Simulation summary

We ran MS-B86bl on the (110) surface of Hf4TiN5 in I4/m (14.9 Å film) and found that its work function is 2.5 eV.

We ran HSE12s on the (11-20) surface of AgInSn in R3m (5.0 Å film) and found that its work function is 4.0 eV.

When the (010) surface of Al2B3As3Sb2 in Imm2 (5.6 Å film) is calculated with HSE (remark: doubtful: the cells may differ in a second way, such as a distortion that only some of them made, so their differences needn't come from the stated change), the work function is 4.7 eV.

We ran DFT-LDA on the (0001) surface of Ni2ZnAl2 in P-3m1 (4.9 Å film) and found that its work function is 4.4 eV.

We ran GGA-PBEsol on Rb$_3$O$_4$F (110) in I4/mmm (d$_{slab}$ = 11.4 Å) and found that its work function is 3.7 eV.

We ran r²SCAN on intermetallic Ru$_2$Co$_3$ (100) in C2/m (d$_{slab}$ = 10.9 Å) and found that its work function is 4.7 eV.

We ran BLYP on a (001) thin film of La$_3$Ni$_3$Ge$_2$ (lanthanum nickel germanide) (film thickness ~8 Å, plane indexed on the ordered lattice) and found that its work function is 3.1 eV.

We ran r²SCAN on the (010) face of Sc$_6$BiSe$_3$ (scandium bismuth selenide) in P2$_1$/m (d$_{slab}$ = 7.7 Å) and found that its work function is 3.4 eV.

When a neutral bismuth vacancy defect (Vac$_\text{Bi}$) in a sheet of Bi$_2$S$_2$Se (cell size N$_{atoms}$ = 35) is calculated with DFT-LDA (remark: doubtful), the work function is 6.4 eV.

We ran DFT-LDA on a (001) thin film of intermetallic TiPtAu (approximately 8 Å thick, indexed in the ordered unit cell, with Zn on the outermost Au sites) and found that its work function is 4.8 eV.

When the (0001) face of Ni$_3$Ge$_2$ (nickel germanide) in R$\bar{3}$m (d$_{slab}$ = 18.3 Å) is calculated with vdW-DF-cx, the work function is 4.8 eV.

When intermetallic Hf$_5$TiRh$_4$ (101) in P4/mmm (d$_{slab}$ = 9.6 Å) is calculated with MVS, the work function is 4.1 eV.

When the (001) face of Ti$_2$TaGe$_6$ (titanium tantalum germanide) in C222 (d$_{slab}$ = 6.7 Å) is calculated with rev-vdW-DF2, the work function is 4.2 eV.

When the (001) surface of ZrGa2Al3 in C2/c (3.9 Å film) is calculated with r²SCAN+SOC, the work function is 4.5 eV.

We ran GGA-PBEsol on the (100) face of HfRuNiSi$_2$ (hafnium ruthenium nickel silicide) in I$\bar{4}$m2 (d$_{slab}$ = 5.7 Å) and found that its work function is 4.6 eV.

When the (100) surface of CaZnAl in Imm2 (6.8 Å film) is calculated with r²SCAN, the work function is 3.6 eV.

We ran HSE on MnP-type platinum monogermanide (110) in Pnma (d$_{slab}$ = 9.4 Å) and found that its work function is 4.7 eV.

When the (101) surface of Pt2Ni3 in I4/mmm (7.9 Å film) is calculated with HSE, the work function is 4.6 eV.

When a (100) thin film of intermetallic ScAgGa (film thickness ca. 9 Å, Miller–Bravais indices {11-20} in the hexagonal parent, Au substitution at the outermost Ag positions) is calculated with GGA-PBEsol, the work function is 4.5 eV.

When a sheet of C in P6/mmm (2 layers) is calculated with rev-vdW-DF2 (remark: doubtful), the work function is 4.4 eV. As measured, C (graphene, P63/mmc) has a work function of 4.31 eV (monolayer, film, 300 K, scanning Kelvin probe microscopy with gold-calibrated tip).

We ran HSE on intermetallic ZrPtIn (110) in F$\bar{4}$3m (d$_{slab}$ = 4.5 Å) and found that its work function is 4.3 eV.

When a nanosheet of Ag$_2$BrCl$_3$ in Pm (5L) is calculated with r²SCAN+D4 (remark: doubtful), the work function is 7.0 eV.

When intermetallic V$_2$MoCr (110) in Fm$\bar{3}$m (d$_{slab}$ = 8.4 Å) is calculated with GGA-PBEsol, the work function is 4.7 eV.

When intermetallic HfZr$_4$Zn$_5$ (110) in P4/mmm (d$_{slab}$ = 9.3 Å) is calculated with r²SCAN+SOC, the work function is 4.1 eV.

When the (100) surface of VOF in Pnma (10.5 Å film) is calculated with DFT-LDA, the work function is 4.5 eV.

We ran rev-vdW-DF2 on the (010) face of WHg$_2$TlF$_6$ (tungsten mercury thallium fluoride) in Immm (d$_{slab}$ = 7.8 Å) and found that its work function is 3.9 eV.

We ran GGA-PBEsol on intermetallic Ti$_2$TaNb$_3$ (010) in P$\bar{1}$ (d$_{slab}$ = 10.7 Å) and found that its work function is 3.8 eV.

We ran GGA-PBEsol on a (10$\bar{1}$0) thin film of intermetallic ZrAuIn (approximately 12 Å thick, indexed in the ordered unit cell, with Pd on the outermost Au sites) and found that its work function is 3.9 eV.

When Hf$_3$SiC (110) in Cmcm (d$_{slab}$ = 9.7 Å) is calculated with GGA-PBEsol, the work function is 3.6 eV.

When intermetallic MgRhZn (001) in I4/mmm (d$_{slab}$ = 20.4 Å) is calculated with DFT-LDA, the work function is 3.5 eV.

We ran r²SCAN on intermetallic CaIn$_2$Ir$_4$Sn$_4$ (001) in I$\bar{4}$2m (d$_{slab}$ = 14.5 Å) and found that its work function is 4.8 eV.

When intermetallic SrRuIrGa$_2$ (100) in I$\bar{4}$m2 (d$_{slab}$ = 10.6 Å) is calculated with HSE, the work function is 3.9 eV.